| Crystal | Symmetry | System | Theory | Remark | Result | experiment |
|---|---|---|---|---|---|---|
| SnSi<sub>11</sub> | #146 | (0001) biaxial strain, ε<sub>∥</sub> = +4.5%, ε<sub>⊥</sub> = 0 | DFT-LDA | - | strain energy 53.89 meV atom⁻¹; average in-plane normal stress (+ tensile, − compressive) 8.423 GPa | - |
| gold (Au) | #229 | - | PW91 | - | average Fermi velocity 14.20 10⁵ m/s; elastic tensor component C<sub>11</sub> 156.6 GPa; elastic tensor component C<sub>12</sub> 159.9 GPa; elastic tensor component C<sub>44</sub> 78.64 GPa | - |
| ordered MgS<sub>0.75</sub>Te<sub>0.25</sub> | #156 | - | MACE-MPA-0 (machine-learned potential) | without LO-TO splitting | top zone-centre optical mode 367 cm^-1 | - |
| Hf2ZrS2Se4 | - | sheet | DFT (PBEsol) | - | electron affinity χ 5.22 eV | - |
| InAuO | #111 | - | DFT-LDA | doubtful: it includes the strain energy of another functional's geometry | E<sub>f</sub> -0.24 eV/atom | - |
| MgSiP2 | R-3m | - | DFT (PBE) | - | DOS near E<sub>F</sub> (about ±0.2 eV) 0.385 states/eV per atom; average Fermi velocity 5.577 10⁵ m/s | - |
| BaCaTi<sub>2</sub>O<sub>6</sub> | #99 | - | rigid-ion Morse (force field) | doubtful: it relaxed to a cell whose proportions differ from the given one's by over 8% | bulk elastic modulus 168 GPa | - |
| Pb2TiSnO6 | P4/mmm | at 10 GPa | DFT (PBE) | - | volume strain ε<sub>V</sub> -5.420 % | - |
| indium gallium aluminum nitride InGaAl₂N₄ | I4̄ | at 5 GPa | r2SCAN meta-GGA | - | theoretical VBM–CBM gap 2.71 eV | - |
| β-lithium sulphate | #14 | -2% uniaxial strain parallel to [010] | DFT (PBE) | - | lattice constant a 8.596 Å; lattice parameter b 4.908 Å; lattice parameter c 8.411 Å; density 2.163 g cm⁻³; mean nearest-neighbour (NN) spacing 1.619 Å; distance from oxygen to the closest atom in its first coordination shell 1.489 Å | Li2SO4 (P21/c): a = 8.474 Å (diffraction, on the paper's own axes); unstrained Li2SO4 (α, monoclinic, P21/c): density = 2.221 g/cm³ (293 K) |
| silicon dioxide (SiO<sub>2</sub>) | #154 | pressurized to 9 GPa | MACE-MPA-0 (machine-learned potential) | - | volume 11.3 Å^3/atom | SiO2 (P3121) at ambient pressure: volume = 12.58 Å³/atom (diffraction) |
| PbSi<sub>7</sub>C<sub>4</sub> | #156 | - | rev-vdW-DF2 | - | theoretical VBM–CBM gap 0.00 eV | - |
| SbB5N6 | R32 | - | DFT (PBEsol) | doubtful | DOS near E<sub>F</sub> (about ±0.4 eV) 0.355 states/eV per atom | - |
| ordered TiSi<sub>0.75</sub>Ge<sub>0.25</sub> | #47 | - | DFT (PBEsol) | - | volume 14.5 Å^3/atom | - |
| TiSSe | #164 | - | r²SCAN+rVV10 | doubtful: it includes the strain energy of another functional's geometry | E<sub>f</sub> -1.29 eV/atom | - |
| WReSe4 | P-6m2 | - | PBE+D3(BJ) | - | volume 19.5 Å^3/atom | - |
| Ga₃TeSeS | - | 2D sheet, +0.75% biaxial strain in its plane | DFT-LDA | - | harmonic average of the effective mass of holes over crystal directions 0.215 mₑ; strain energy 0.820 meV atom⁻¹; average in-plane stress (tensile positive) 0.700 N/m | - |
| demicheleite-(Cl) (bismuth sulfide chloride) | #62 | -4.5% uniaxial strain parallel to [010] | r²SCAN+rVV10 | - | electron band mass 0.64 mₑ | - |
| Hg4SSeTe2 | P3m1 | - | PET-OMat-S (machine-learned potential) | - | G<sub>H</sub> 13.19 GPa; aggregate Young's modulus Y (VRH) 35.42 GPa; elastic tensor component C<sub>11</sub> 55.46 GPa; elastic tensor component C<sub>12</sub> 31.35 GPa; elastic tensor component C<sub>13</sub> 24.93 GPa; elastic tensor component C<sub>33</sub> 65.17 GPa | - |
| anatase titania | - | +4.5% shear deformation between [110] and [001] | GW (G0W0 from PBE) | - | theoretical VBM–CBM gap 3.58 eV | unstrained TiO2 (anatase, I41/amd): band gap = 3.2 eV |
| MnPd2 | Pnma | +1.5% uniaxial strain along [001] | DFT-LDA | - | net magnetic moment μ 0.00 μ_B/atom | - |
| zirconium oxide (ZrO<sub>2</sub>) | #137 | +1.5% uniaxial strain parallel to [110] | rigid-ion Morse (force field) | doubtful | strain energy 4.815 meV atom⁻¹; axial stress under uniaxial loading (tensile positive) 9.297 GPa | - |
| ZrRu<sub>3</sub>C | #221 | +3% shear deformation between [001] and [110] | SCAN | - | DOS near E<sub>F</sub> (about ±0.2 eV) 0.269 states/eV per atom; strain energy 5.875 meV atom⁻¹; τ 4.622 GPa | - |
| cubic perovskite SrNbO<sub>3</sub> | #221 | +2% [001] uniaxial strain, lateral dimensions fixed | DFT (PBEsol) | - | mean nearest-neighbour (NN) spacing 2.181 Å; distance from niobium to the closest atom in its first coordination shell 2.006 Å; longest Nb–X distance (X = first-shell neighbor) 2.047 Å | - |
| Mn<sub>3</sub>Fe<sub>3</sub>Sn<sub>2</sub> | #187 | biaxially strained by -1.5% in the (0001) plane | DFT (PBE) | - | out-of-plane strain ε<sub>⊥</sub> for the (0001) orientation 0.944 % | - |
| Y<sub>3</sub>LuO<sub>6</sub> | #146 | - | WC | - | theoretical lowest direct band-gap energy E<sub>dir</sub> 4.488 eV | - |
| Bi3GaTe6 | - | sheet | DFT (PBEsol) | - | electron affinity χ 4.89 eV | - |
| LiBiSCl2 | Cmcm | - | r²SCAN+D3(BJ) | - | density 4.910 g cm⁻³; mean nearest-neighbour (NN) spacing 2.537 Å; lattice constant a 3.872 Å; lattice parameter b 12.26 Å; lattice parameter c 9.085 Å; average of the 2 shortest interatomic distances from the Li site 2.406 Å | - |
| ordered MgSe<sub>0.8</sub>Te<sub>0.2</sub> | #119 | - | DFT (PBEsol) | - | wavenumber of the lowest-lying optical phonon at the Brillouin zone centre (negative if imaginary) 41.42 cm^-1 | - |
| Sn<sub>2</sub>SiC | #160 | pressurized to 4 GPa | DFT-LDA | - | volume 18.1 Å^3/atom | - |
| Cu<sub>2</sub>InGaO<sub>4</sub> | #10 | - | DFT (PBEsol) | - | volume 12.3 Å^3/atom | - |
| AgBiO<sub>2</sub> | #99 | - | DFT (PBEsol) | - | volume 14.9 Å^3/atom | - |